Calculated properties

* alpha-quartz silicon dioxide (space group P3₂21, #154): PET-OMAD-S (machine-learned potential) bulk modulus 34 GPa [lab value: bulk modulus 38 GPa (trigonal, polycrystal, 293 K)]
* Li₂AuSn (space group F4̄3m, #216): PET-OMAD-S (machine-learned potential) bulk modulus 63 GPa
* CaMg₂P₂ (space group P3̄m1, #164): PET-OMat-S (machine-learned potential) bulk modulus 56 GPa
* potassium iodide (space group Fm3̄m, #225), under 2 GPa: PBEsol bulk modulus 22 GPa [lab value: KI (Fm-3m) at ambient pressure: bulk modulus 12 GPa (295 K, average of room-temperature measurements in Landolt-Börnstein)]